First-principles data

formula & symmetry & system & method & volume per atom [Å³/atom] & observed \\
\hline
AcPtBi & F$\bar{4}$3m & - & r2SCAN & 30.1 & - \\
Os4Sb & P21/m & no spin & r2SCAN & 18.5 & - \\
Sc$_{2}$Fe$_{3}$Si$_{3}$ & P4/nmm & - & r2SCAN & 14.5 & - \\
LaCuZrN$_{2}$ & Pm & - & r2SCAN & 14.3 & - \\
Mo$_{12}$Fe$_{12}$C$_{5}$ & F$\bar{4}$3m & - & PBEsol & 11.3 & - \\
V4Fe8Ga3Si & Pm-3m & - & r2SCAN & 11.9 & - \\
SrNbVO6 & P4/mmm & - & r2SCAN & 12.7 & - \\
aluminium telluride & P2$_{1}$/m & - & r2SCAN+rVV10 & 32.9 & - \\
SrFeN & Cmcm & - & r2SCAN & 20.1 & - \\
V$_{3}$Se$_{5}$ & P$\bar{1}$ & - & r2SCAN+rVV10 & 20.0 & - \\
Ta2VBi & P21/m & - & r2SCAN+rVV10 & 21.3 & - \\
Ti3NbSe2 & P4mm & - & r2SCAN & 19.1 & - \\
cubic SRO & - & - & r2SCAN & 12.2 & SrRuO3 (Pnma): volume = 12.08 Å³/atom (diffraction) \\
Zr$_{2}$N & P6$_{3}$/mmc & NSP calculation & r2SCAN & 16.0 & - \\
RuSiO5 & P1 & - & r2SCAN+rVV10 & 12.4 & - \\
Ca$_{2}$Y$_{2}$O$_{5}$ & Pnma & - & r2SCAN & 13.9 & - \\
Ni$_{3}$RuSb$_{3}$ & Cmcm & - & r2SCAN+rVV10 & 16.4 & - \\
Ca$_{3}$Mo$_{2}$O$_{7}$ & Cc & - & r2SCAN+U & 12.7 & - \\
Ta$_{13}$Ge$_{2}$ & Pnnm & NSP calculation & r2SCAN & 17.7 & - \\
Ti$_{2}$TaC & P2$_{1}$/m & - & r2SCAN & 14.5 & - \\
Ba$_{3}$FeWN$_{5}$ & P2$_{1}$ & - & r2SCAN & 18.8 & - \\
Rb3CoO2 & Pnma & - & r2SCAN & 24.3 & volume = 24.55 Å³/atom (diffraction) \\
Mo3MnIr12 & P-6m2 & - & r2SCAN & 14.3 & - \\
InNbF$_{8}$ & P422 & - & r2SCAN+rVV10 & 11.8 & - \\